Computed values

Within OFR2, rutile stannic oxide in #136 is found to have a V/N of 12.2 Å³/atom. When SnO2 (P42/mnm) is measured, the volume is 11.92 Å³/atom (diffraction).